Computed values

crystal  symmetry  case  functional  volume [Å³/atom]  experimental value
BiTaO4  Cmmm  -  PBE  14.5  BiTaO4 (Pnna): volume = 13.72 Å³/atom (diffraction)
K2S3  Cmc21  (001) plane strained biaxially by +3%  PBEsol  27.2  unstrained K2S3 (Cmc21): volume = 27.08 Å³/atom (diffraction)